Computed values

Li₃TaO₄ (lithium orthotantalate) (C2/m, monoclinic)
functional: MACE-MPA-0 (machine-learned potential)
mean atomic volume: 9.7 Å³ per atom
lab value: Li3TaO4 (C2/c): volume = 9.39 Å³/atom (diffraction)